DFT results

1. Ta2Co in #140: PBE ΔH_f -0.2 eV per atom
2. ordered PdGe0.5Si0.5 in #26: PBEsol (remark: doubtful: it includes the strain energy of another functional's geometry) ΔH_f -0.5 eV per atom
3. ordered CdTe0.5Se0.5 in #8: PBE ΔH_f -0.5 eV per atom
4. SrInSn in #194: LAK (remark: doubtful: it includes the strain energy of another functional's geometry) ΔH_f -0.5 eV per atom
5. TiPtSiGe in #26: PBE ΔH_f -0.5 eV per atom
6. PtCuAl4 in R-3m: PET-OMAD-S (machine-learned potential) ΔH_f -0.5 eV per atom
7. Hg3Li in P63/mmc: PBEsol (remark: doubtful: it includes the strain energy of another functional's geometry) ΔH_f -0.2 eV per atom [experimental value: formation enthalpy -112.1 kJ/mol (291 K, thermochemical data quoted from Bichowsky and Rossini)]
8. SnGe5 in #44: WC (remark: doubtful: it includes the strain energy of another functional's geometry) ΔH_f 0.0 eV per atom